Calculated properties

[DFT-LDA] hexagonal Y2O2S (space group P-3m1) (remark: doubtful: it includes the strain energy of another functional's geometry): E_form = -3.54 eV per atom
[DFT (PBEsol)] RuCo4Al5 (space group P4/mmm): room-temperature resistivity = 7.4 uOhm cm
[N12] K2GaH5 (space group P4/mmm), cell parameters taken from K2AlH5: frequency of the lowest Γ-point optical mode (negative values denote imaginary frequencies) = 86.90 cm⁻¹
[HSE06 hybrid DFT] TaNb2VC4 (space group P3m1), cell parameters taken from TaNb2SiC4: theoretical energy gap = 0.00 eV
[SevenNet-l3i5 (machine-learned potential)] zinc-blende BeSe, (111) biaxial strain, ε = -2.4% (remark: without LO-TO splitting): ω_max(Γ) = 500 cm⁻¹ [expt.: BeSe (F-43m): highest zone-centre phonon 501 cm⁻¹ (film, Raman scattering)]
[DFT (PBEsol)] Pt3Au6Zn2Hg (space group Cmm2): aggregate compressional wave velocity V_P = 3.501 km/s, v_t (polycrystal) = 1.395 km/s, Debye temperature derived from elastic moduli = 186.1 K
[DFT (PBEsol)] ScZn3InO6 (space group R3m): bulk modulus K = 148 GPa
[r2SCAN+D3(BJ)-ATM] FrAuS (space group Cmcm): E_form = -0.87 eV per atom